Calculations on orthorhombic lead hafnate (Pbam) with HSE06 yield a theoretical bandgap of 3.91 eV. Experiment gives PbHfO3 (Pbam) a band gap of 3.4 eV (perovskite, optical measurement).

With B3LYP, we obtain for DyVO4 (I41/amd) (remark: 4f levels left out) a theoretical bandgap of 4.78 eV. In the lab, it shows a band gap of 3.65 eV (powder, diffuse reflectance).

Calculations on AuCdCsS2 (Cmme) (lattice parameters and atomic positions from r2SCAN+rVV10) with PBE0 yield a theoretical bandgap of 3.75 eV. Experimentally, AuCdCsS2 (orthorhombic) has a band gap of 3.06 eV.

Calculations on TaTl3S4 (I-43m) with HSE06 yield a theoretical bandgap of 3.29 eV. In the lab, it shows a band gap of 2.7 eV (optical absorption edge).

With DD-RSH-CAM, we obtain for iridium diselenide (IrSe2) (Pnma) (structure relaxed at the r²SCAN level) (remark: without spin–orbit coupling, which may invert its bands) a theoretical bandgap of 0.52 eV. Measurements on it find an optical gap of 1.0 eV (300 K, direct, approximate).

Calculations on cubic silver phosphate (structure relaxed at the r²SCAN level) with B3LYP yield a theoretical bandgap of 2.14 eV.

With r2SCANh, we obtain for Pb4(BO3)2(SO4) (P21/c) a theoretical bandgap of 4.19 eV. As measured, it has a band gap of 4.03 eV (monoclinic).

With HSE06, we obtain for corundum-type Ta2Mg4O9 (P-3c1) a theoretical bandgap of 6.03 eV.

Calculations on Ti5Sr2Ba3O15 (C2/m) with HSE06 yield a theoretical bandgap of 3.28 eV. Experimentally, Ba0.6Sr0.4TiO3 (alloy, Pm-3m) has an optical gap of 3.1 eV (ceramic, UV-vis absorption).

Calculations on FeBaF4 (Cmc2_1) with r2SCAN yield a theoretical bandgap of 1.40 eV.

Calculations on MnPb2O4 (P-42_1c) with rev-vdW-DF2 yield a theoretical bandgap of 1.39 eV.

Calculations on Sm2Mn3Sb4S12 (C2/m) with HSEsol (remark: 4f levels left out) yield a theoretical bandgap of 1.56 eV. As measured, it has an optical gap of 1.5 eV.

With CAM-B3LYP, we obtain for M'-type yttrium tantalate (structure relaxed at the r²SCAN level) a theoretical bandgap of 8.94 eV. Measurements on it find an optical gap of 5.1 eV (at an unstated temperature, from absorption and luminescence, on a powder).

Calculations on zinc-blende ZnSe (F-43m) with MS2 yield a theoretical bandgap of 1.68 eV. In experiments on it, the band gap is 2.7 eV (zincblende, 298 K).

Calculations on NaInSe2 (R-3m) (on the r2SCAN structure) with G₀W₀@HSE06 yield a theoretical bandgap of 2.43 eV.

Calculations on cubic perovskite cesium calcium chloride (lattice parameters and atomic positions from r2SCAN+rVV10) with G₀W₀@r2SCAN, plus r2SCAN's shift by spin-orbit coupling yield a theoretical bandgap of 8.52 eV.

With DD-RSH-CAM, we obtain for alpha-vanadium pentoxide (lattice parameters and atomic positions from r2SCAN+rVV10) a theoretical bandgap of 4.48 eV. As measured, it has an optical gap of 2.38 eV (orthorhombic layered (Pmmn), optical reflectance).

Calculations on Li2Mo2O5(SeO3)2 (Pmn21) with r2SCAN0 yield a theoretical bandgap of 4.76 eV.

Calculations on CuSr2O2Br2 (I4/mmm) with B3LYP (remark: it relaxed far from the starting structure) yield a theoretical bandgap of 2.49 eV.

Calculations on Ba4Ge3S9Cl2 (P6_3) (lattice parameters and atomic positions from r2SCAN+rVV10) with G₀W₀@r2SCAN yield a theoretical bandgap of 4.48 eV. When it is measured, the band gap is 2.91 eV (hexagonal).

With HSEsol, we obtain for chromium hexacarbonyl (CrC6O6) (Pnma) a theoretical bandgap of 5.05 eV.

With LAK, we obtain for δ-cesium lead iodide (Pnma) a theoretical bandgap of 2.94 eV.

Calculations on In2Zn3S6 (P3m1) with HSE06+D3 yield a theoretical bandgap of 1.04 eV. In the lab, it shows a band gap of 2.8 eV (optical absorption).

With LDA, we obtain for ScCl3 (R-3) a theoretical bandgap of 3.46 eV.